DFT results

* pyrite-type PdSe2: r2SCAN meta-GGA lattice constant a 6.237 Å, density 7.239 g/cm³, mean distance to the nearest neighbour 2.465 Å; vs measured: PdSe2 (distorted pyrite-type orthorhombic, Pbca): density 6.77 g/cm³
* C2HfSi [P3m1], P3m1 chemical order, 12% hetero-pairs: GGA-PBE energy relative to the P3m1 order with 25% unlike pairs -31.22 meV/atom
* O6Pb2TiZr [P4mm], biaxial ε_∥ = -1%, (100) plane: PET-MAD-S 1.6+D3(BJ) (machine-learned potential) volume 13.4 Å³/atom
* CaO24P6Ti4 [R-3], uniaxial [0001] strain of +0.75%: GGA-PBEsol volume 13.0 Å³/atom
* InSe, sheet, +1.5% biaxial strain in its plane: GGA-PBEsol electron affinity 4.54 eV
* AlB2-type B2Hf [P6/mmm], uniaxial [0001] strain of +1.5%: GGA-PBEsol lowest optical phonon at the zone centre (negative if imaginary) 440.9 cm⁻¹
* Cd2CuGaS4 [I-42m]: PBE+D3(BJ)+U mean electron effective mass 0.13 m_e
* cubic S2Ti: MACE-MPA-0 (machine-learned potential) volume 20.1 Å³/atom; vs measured: S2Ti (C2/m): volume 39.12 Å³/atom (diffraction)
* Br2Co, atomically thin sheet, biaxial strain ε_∥ = +1.5%: MS2 calculated band gap 1.57 eV
* N2RuZr [R-3m], +2.4% shear, axes [0001] and [1-100]: r2SCAN meta-GGA energy relative to the unstrained cell 3.988 meV/atom, shear stress 5.008 GPa
* MnO3Zn [R32], biaxial ε_∥ = -1.5%, (0001) plane: DFT-LDA largest spin moment on one atom 2.462 μB
* CaGe [Cmcm]: DFT-LDA density of states within about 0.2 eV of the Fermi level 0.440 states/eV per atom, mean Fermi velocity 4.053 10⁵ m/s
* B2Hg2O5 [P-1]: GGA-PBEsol (remark: doubtful) hole mass (harmonic mean over directions) 3.360 m_e
* Cu3Ni [I4/mmm]: PET-MAD-S 1.6 (machine-learned potential) volume 11.2 Å³/atom
* FeCoNi [P3m1]: MACE-MPA-0 (machine-learned potential) shear modulus (Hill average) 65.65 GPa, Young's modulus (Hill average) 173.6 GPa, elastic constant C11 278.4 GPa, elastic constant C12 114.3 GPa, elastic constant C13 92.30 GPa, elastic constant C33 309.9 GPa; vs measured: FeCoNi (Fm-3m): shear modulus 60 GPa (polycrystal); FeCoNi (fcc, Fm-3m): Young's modulus 162.3 GPa (tensile test)
* PbSe2Zn [R-3m]: RPBE (remark: doubtful: it includes the strain energy of another functional's geometry) formation energy -0.41 eV/atom